Simulation summary

We ran DFT (r2SCAN) on Fe4Ni5Pt3 in #47 and found that its bulk elastic modulus is 208 GPa.

We ran DFT (r2SCAN) on CsSrCaLaMg8Al8N16 in I-4 and found that its bulk elastic modulus is 135 GPa.

When KTiW3Si8N16 in #194 is calculated with DFT (r2SCAN), the bulk elastic modulus is 101 GPa.

We ran DFT (r2SCAN) on Hf3(BO3)4 in #220 and found that its bulk elastic modulus is 86 GPa.

When Ta7Te4Se9 in #1 is calculated with r²SCAN+rVV10, the bulk elastic modulus is 61 GPa.

We ran DFT (r2SCAN) on Lu2BeO4 in Pnma and found that its bulk elastic modulus is 167 GPa.

When CsAg2VSeS3 in Pna21 is calculated with r²SCAN+rVV10, the bulk elastic modulus is 19 GPa.

When Ca2MgIr2 in #127 is calculated with DFT (r2SCAN), the bulk elastic modulus is 74 GPa.

When MgScHfN3 in #12 is calculated with DFT (r2SCAN), the bulk elastic modulus is 204 GPa.

When BeRh2S4 in #227 is calculated with DFT (r2SCAN), the bulk elastic modulus is 118 GPa.

When AuGe2 in #63 is calculated with DFT (r2SCAN), the bulk elastic modulus is 71 GPa.

We ran DFT (r2SCAN) on CaHg2 in #191 and found that its bulk elastic modulus is 46 GPa.

When CsY2Te3 in P-3m1 is calculated with r²SCAN+rVV10, the bulk elastic modulus is 39 GPa.

We ran DFT (r2SCAN) on scandium orthoborate in #62 and found that its bulk elastic modulus is 167 GPa. In the lab, ScBO3 (R-3c) shows a bulk modulus of 166 GPa (synchrotron powder XRD in a diamond anvil cell at room temperature).

We ran r²SCAN+rVV10 on Cs2K2PdTe2Cl2 in #55 and found that its bulk elastic modulus is 24 GPa.

We ran r²SCAN+rVV10 on SnV2Br6 in #12 and found that its bulk elastic modulus is 19 GPa.

When CsNa2SrPd6B2 in #191 is calculated with DFT (r2SCAN), the bulk elastic modulus is 61 GPa.

When CsHf2Ti4GaSi9Te2 in P-4m2 is calculated with DFT (r2SCAN), the bulk elastic modulus is 93 GPa.

We ran r²SCAN+rVV10 on CsPt2Al2 in #166 and found that its bulk elastic modulus is 43 GPa.

When AgCd2BS4 in #121 is calculated with DFT (r2SCAN), the bulk elastic modulus is 73 GPa.

When LuTa5C6 in C2/m is calculated with DFT (r2SCAN), the bulk elastic modulus is 305 GPa.

We ran r²SCAN+rVV10 on vanadium(V) fluoride in #1 and found that its bulk elastic modulus is 5 GPa.

We ran DFT (r2SCAN) on CoCuZnGa in #216 and found that its bulk elastic modulus is 137 GPa.

We ran r²SCAN+rVV10 on V2Al3C in #194 and found that its bulk elastic modulus is 141 GPa.